Calculated properties

| crystal | symmetry | system | experimental value | method | remark | result |
|---|---|---|---|---|---|---|
| ordered GaSe0.5S0.5 | No. 186 | sheet, 4L | - | LDA | doubtful | electron affinity χ 3.83 eV |
| tin monoxide (SnO) | No. 31 | sheet, 1 ML | - | GLLB-SC | - | orientationally averaged effective hole mass (harmonic average) 1.087 m₀ |
| β-Si3N4 | P63/m | - | formation enthalpy -828 kJ/mol (powder, 298.15 K, fluorine combustion calorimetry) | LDA | doubtful: it includes the strain energy of another functional's geometry | E_f -1.40 eV per atom |
| ordered HgS0.5Se0.5 | No. 156 | neutral V_S, calculated in a cell of 36 atoms | - | PBE | - | calculated HOMO-LUMO energy gap ΔE_HL 0.000 eV |
| Ge3N4 | P31c | O substituting for N (site 2 of 4), 1 in 16 | - | mBJ | doubtful | net μ_spin per cell 0.337 μ_B; maximum spin magnetic moment on a single atom 0.046 μ_B |
| Ti4C3 | No. 12 | Pb_Ti (site 1 of 2), doped with 25% lead and biaxially strained by +3% in the (10-10) plane | - | PBEsol | - | electronic DOS in a window of about ±0.4 eV centered on the Fermi energy 0.560 states/eV per atom |
| zinc blende aluminum phosphide | - | (110) face, 11.7-Å-thick slab | - | PBE | - | γ_surf 0.90 J/m2 |
| ordered Sn0.25Si0.75 | No. 164 | (10-10) face, H-terminated 14.0 Å slab | - | HSE03 | doubtful: the step to a band edge, which was taken from another method's bands, may not hold here | electron affinity χ 3.82 eV |